Calculated properties

* Na2 O2 in No. 189: revTPSS computed minimum direct band gap 2.50 eV
* ZnCr2O4 in Fd-3m: LDA static dielectric constant κ 11.8
* orthorhombic CaSnO3: HSEsol atomic volume 12.0 Å^3/atom [measured: volume 12.42 Å³/atom (diffraction)]
* As1 Rb3 S11 Ta2 in No. 9: B3LYP formation energy -0.98 eV/atom
* ZnSc2S4 in Fd-3m: BEEF-vdW atomic volume 21.1 Å^3/atom
* Ba1 Mn2 P2 in No. 139: MS2 elastic tensor component C33 93.8 GPa, elastic tensor component C44 32.3 GPa, elastic tensor component C66 43.4 GPa
* rutile MnF2 in P42/mnm, on the r2SCAN+U structure: r2SCAN0 computed energy gap 6.08 eV [measured: band gap 9.0 eV (rutile)]
* LiCrGe2O6 pyroxene: HSEsol computed energy gap 4.57 eV
* rutile FeF2 in P42/mnm: HSEsol computed energy gap 3.44 eV
* K2Ce(PO4)2 in I41/amd: LAK formation energy -2.81 eV/atom
* Cr1 P4 in No. 15: rVV10 sound velocity, longitudinal 7.29 km s⁻¹, transverse sound velocity 4.58 km s⁻¹, Debye temperature 580 K
* CoCr2O4 spinel: PBE computed minimum direct band gap 0.60 eV [measured: band gap 2.5 eV (single crystal, 10 K, optical conductivity onset from reflectivity)]
* HoN in Fm-3m: PBE+D3 formation energy -1.87 eV/atom [measured: formation enthalpy -356 kJ/mol (rock salt)]
* K2Mn(SO4)2·2H2O in No. 2: r2SCAN cohesive energy E_coh 4.20 eV/atom
* Cu in No. 225: revPBE+D3 shear modulus (isotropic average) 71.3 GPa, effective isotropic Young modulus Y 189 GPa, isotropic Poisson's ratio 0.325, elastic tensor component C11 227 GPa, elastic tensor component C12 157 GPa, elastic tensor component C13 157 GPa [measured: shear modulus 46 GPa (99.90% pure), Young's modulus 130 GPa (soft), Poisson's ratio 0.34 (fcc, 298 K), C11 171 GPa (single crystal, 298 K), C12 123 GPa (fcc, single crystal, 298 K)]
* Rb2CuCl4 in Cmce: r2SCAN+U+rVV10 magnetic moment 0.14 μB per atom
* Zr2InC MAX phase in P63/mmc: PBEsol atomic volume 17.9 Å^3/atom
* I2 Mo1 in No. 64: B3LYP (remark: it relaxed far from the starting structure) computed minimum direct band gap 2.85 eV
* rock salt CsF, r2SCAN-optimized structure: PBEsol (remark: on the structure from r²SCAN) high-frequency relative permittivity 2.39 [measured: electronic permittivity 2.17 (square of refractive index, labelled sodium D line)]
* Ruddlesden-Popper Ba3Zr2S7 in No. 136: HSE06+D3 atomic volume 25.6 Å^3/atom [measured: volume 26.32 Å³/atom (153 K, diffraction)]
* Cu2 Rb2 S4 Ti1 in No. 132: optB86b-vdW formation energy -1.14 eV/atom
* β-KBiSe2: HSE06+D3 atomic volume 28.6 Å^3/atom [measured: volume 30.22 Å³/atom (298 K, diffraction)]
* chalcopyrite AgGaS2 in No. 122: r2SCAN0 static dielectric constant κ 8.0 [measured: static permittivity 8.37 (chalcopyrite)]
* Bi2WO6 in Pca21: PBE+D3 atomic volume 13.9 Å^3/atom [measured: volume 13.53 Å³/atom (296 K, diffraction)]